Calculated properties

tetragonal Li2CdTiO4 [#121]
functional: G0W0 with spin-orbit coupling
calculated band gap: 5.08 eV

(110)-oriented triclinic Hg8Cd3TiTe12 surface [#1]
functional: r2SCAN+rVV10
surface energy: 0.31 J/m2

(01-11)-oriented rhombohedral Na2Ba2Mg15 surface [#166]
functional: r2SCAN+rVV10
surface energy: 0.73 J/m2

triclinic Fe8HfSe15 [#1]
functional: r²SCAN
calculated band gap: 0.18 eV

monoclinic LiBa4Mo2N7 [#13]
functional: r²SCAN
volume: 18.4 Å³/atom
experiment: volume = 18.27 Å³/atom (diffraction)

triclinic CoNi7Si8 [#2], isolated Se impurity
functional: r²SCAN
heat of solution of Se on Si's site: 1.07 eV
heat of solution of Se on Si's site at saturation: 1.68 eV
change of volume by one atom of Se on Si's site: 5.4 Å³

(100)-oriented double perovskite Pb2MgTeO6 surface [#225]
functional: HSE06, as a correction to r2SCAN
remark: the crystal distorts in a learned potential
ionisation energy by HSE06: 6.81 eV
electron affinity by HSE06: 2.58 eV

cubic Ra2CaOsO6 [#225]
functional: r²SCAN
density: 8.53 g/cm³
energy above competing phases: -105 meV/atom
cohesive energy: 5.49 eV/atom
states at Fermi level: 0.54 per eV per atom

ferroelectric orthorhombic HfO2, O-site H (H_O)
functional: the study of a defect in HSE06 (with r2SCAN's lattice and size correction)
defect's donor level by HSE06, below the conduction-band bottom: 1.14 eV
defect's acceptor level by HSE06, above the valence-band top: 4.94 eV
defect's deepest level by HSE06, from the nearer band edge: 1.14 eV

(11-3)-oriented triclinic CeHf7O16 surface [#2]
functional: r²SCAN
adsorption energy of H on an anion: -1.04 eV

(31-2)-oriented monoclinic BaSr4O5 surface [#12]
functional: r²SCAN
ionization energy: 3.59 eV

(10-12)-oriented trigonal Ti2NbO6 surface [#162]
functional: r²SCAN
surface energy: 0.90 J/m2

monoclinic Cs4ZrTe4 [#15]
functional: r²SCAN
volume: 52.4 Å³/atom

tetragonal CdZnTe2 [#122], spin polarization neglected
functional: r²SCAN
density: 5.67 g/cm³
cohesive energy: 2.33 eV/atom

monoclinic YBiO3 [#9]
functional: r²SCAN
density: 6.99 g/cm³
cohesive energy: 5.53 eV/atom

trigonal BaMg2Bi2 [#164]
functional: HSE06
calculated least direct gap: 1.06 eV
calculated band gap with spin-orbit coupling: 0.42 eV

HgZn16Be15Te32 [I-4m2]
functional: HSEsol
calculated band gap with spin-orbit coupling: 2.17 eV
density: 5.64 g/cm³
energy above competing phases: 23 meV/atom

(100)-oriented orthorhombic LuNiGa4 surface [#63], spin polarization neglected
functional: r²SCAN
surface energy: 1.23 J/m2

(001)-oriented tetragonal MgHg4S5 surface [#119]
functional: r2SCAN+rVV10
remark: may be polar
surface energy: 1.49 J/m2

(111)-oriented cubic LiRhIn2 surface [#225], another termination
functional: r²SCAN
surface energy: 0.93 J/m2

(111)-oriented tetragonal Mn4N3 surface [#123]
functional: r²SCAN
surface energy: 1.31 J/m2

tetragonal SrAu2Ga2 [#129]
functional: r²SCAN
bulk modulus: 77 GPa

BaAg3Te3 [P63/m], (21-30) surface
functional: the study of adsorption in HSE06 (starting from r2SCAN's structures)
adsorption energy of CO by HSE06: -0.34 eV

CuAu-ordered Ga2SbAs [#115]
functional: HSE06+D3
net moment: 0.00 μB/atom